We ran PBEsol on orthorhombic LaTiO3 (space group Pnma) (+1.5% biaxial strain in the (001) plane) and found that its E_strained − E_unstrained is 3.966 meV atom⁻¹ and its average in-plane stress (σxx + σyy)/2 (tensile > 0) is 3.704 GPa.
When AlWCo4 (space group F-43m) is calculated with MACE-MPA-0 (machine-learned potential), the cell volume per atom is 12 Å³ per atom.
When LuRhCo (space group Imma) is calculated with PBEsol, the bulk modulus K is 143 GPa.
In the lab, PbMoO3 (Pm-3m) at ambient pressure shows a = 3.999 Å (neutron powder diffraction at room temperature). We ran PBEsol on cubic PbMoO3 (under an applied pressure of 2 GPa) and found that its lattice parameter a is 3.958 Å, its calculated density is 9.408 g/cm³ and its average nearest-neighbor distance is 2.143 Å.